Q: What does GGA-PBEsol give for tetragonal As2BaNi2 (-1.5% uniaxial strain along [001])?
A: The a is 4.073 Å, the lattice constant c is 11.58 Å, the ρ is 6.994 g/cc, the average nearest-neighbor distance is 2.539 Å, the shortest bond length from Ni to its first coordination sphere is 2.330 Å and the longest Ni bond length in the first coordination shell is 2.330 Å.
Measurements on unstrained As2BaNi2 (I4/mmm) find a = 4.142 Å.

Task: estimate the GGA-PBEsol result for ordered Hf0.5Ti0.5WSi2 [#6].
Answer: ΔHf -0.42 eV/atom

Q: What does optB88-vdW give for HfTi3O8 [P2] (remark: doubtful: it includes the strain energy of another functional's geometry)?
A: The ΔHf is -3.50 eV/atom.

Q: What does GGA-PBEsol give for ordered CaMg1.75Zn0.25 [#38] (+2% biaxial strain in the (001) plane)?
A: The calculated band gap is 0.00 eV.

Task: estimate the GGA-PBEsol result for TaNb4N5 [Cm] (+3% biaxial strain in the (001) plane).
Answer: cell volume per atom 11.1 Å³/atom

Task: estimate the GGA-PBEsol result for zinc-blende ZnS (+2.4% biaxial strain in the (001) plane, other dimensions held).
Answer: calculated direct band gap 1.829 eV
Experimentally, unstrained ZnS (zincblende, F-43m) has a band gap of 3.7 eV (300 K).

Q: What does MS2 give for ordered PbHf0.5Ti0.5O3 [#160] (remark: doubtful: it includes the strain energy of another functional's geometry)?
A: The structural energy difference relative to the Imm2 form is -0.74 meV/atom.

Task: estimate the GGA-PBEsol result for lanthanum scandate (LaScO3) [#12] (-1% biaxial strain in the (100) plane).
Answer: orientationally averaged effective hole mass (harmonic average) 1.586 m_0, strain energy 2.140 meV/atom and mean in-plane stress (negative in compression) -2.095 GPa

Task: estimate the GW (G0W0 from LDA) result for WMoSSe3 [P3m1] (+2% uniaxial strain along [11-20]) (remark: doubtful).
Answer: calculated band gap 0.95 eV

Task: estimate the GGA-PBEsol result for Al2Mo5Ru [#115] (+1.6% biaxial strain in the (110) plane).
Answer: calculated band gap 0.00 eV

Task: estimate the GGA-PBEsol result for CrMo2N6Ti3 [#156] (on the lattice of Hf3Mo2CrN6).
Answer: DOS near EF (about ±0.4 eV) 0.520 states/eV per atom, spin polarization near the Fermi level 6.79 % and maximum local spin moment 1.715 μ_B

Task: estimate the GFN1-xTB (tight binding) result for α-Sn [Fd-3m] (at 6 GPa).
Answer: cell volume per atom 31.6 Å³/atom
As measured, Sn (Fd-3m) at ambient pressure has a volume of 34.19 Å³/atom (diffraction).

Task: estimate the GGA-PBEsol result for F2NbS [#123] (-1.5% biaxial strain in the (001) plane).
Answer: a 3.991 Å, lattice constant c 4.686 Å, ρ 3.626 g/cc, average nearest-neighbor distance 2.082 Å, shortest bond length from Nb to its first coordination sphere 1.996 Å and longest Nb bond length in the first coordination shell 1.996 Å

Task: estimate the GGA-PBE result for CoHf2Ru3Si4 [#21].
Answer: cell volume per atom 15.0 Å³/atom

Q: What does LDA give for CsRbCu2Hf2N4 [I-42m] (+1.5% biaxial strain in the (001) plane) (remark: doubtful: the gap is so narrow that the bands may be crossed or inverted)?
A: The calculated direct band gap is 0.671 eV.

Q: What does GGA-PBEsol give for HgPbPt10Si2 [#47] (-0.5% biaxial strain in the (100) plane)?
A: The longest Pt bond length in the first coordination shell is 2.923 Å and the εzz (z normal to the (100) plane) is 0.641 %.

Task: estimate the TPSS result for AlN3Sc2 [#12] (C2/m order with 50% unlike pairs) (remark: doubtful: it includes the strain energy of another functional's geometry).
Answer: ΔHf -1.68 eV/atom

Task: estimate the r²SCAN result for ordered K0.5Li0.5Te [#194] (at 1.5 GPa).
Answer: cell volume per atom 32.7 Å³/atom

Task: estimate the GGA-PBE result for CoNiSn2 [#58].
Answer: DOS near EF (about ±0.2 eV) 0.576 states/eV per atom

Q: What does GGA-PBEsol give for thorutite (thorium titanate) (+3% uniaxial strain along [001], other dimensions held) (remark: without LO-TO splitting)?
A: The highest Γ-point phonon frequency is 718 cm^-1.
As measured, unstrained ThTi2O6 (brannerite (monoclinic), C2/m) has a highest zone-centre phonon of 765 cm⁻¹ (ceramic, Raman spectroscopy).

Q: What does r²SCAN give for MoN2Nb [#156] (+0.75% shear strain between [1-100] and [0001])?
A: The DOS near EF (about ±0.2 eV) is 0.311 states/eV per atom, the strain energy is 0.435 meV/atom and the shear stress is 1.776 GPa.

Task: estimate the GGA-PBEsol result for magnesium silicon nitride (MgSiN2) [#156].
Answer: calculated direct band gap 1.531 eV
In the lab, MgSiN2 (Pna21) shows a smallest direct gap of 6.35 eV (film, optical transmittance).

Task: estimate the GGA-PBEsol result for ordered NaMnAs0.5Sb0.5 [#99] (-1.2% uniaxial strain along [110]).
Answer: cell volume per atom 20.8 Å³/atom

Q: What does GGA-PBE give for O5TaV [#31] (+3% biaxial strain in the (100) plane, other dimensions held)?
A: The strain energy is 19.16 meV/atom and the mean in-plane stress (negative in compression) is 6.872 GPa.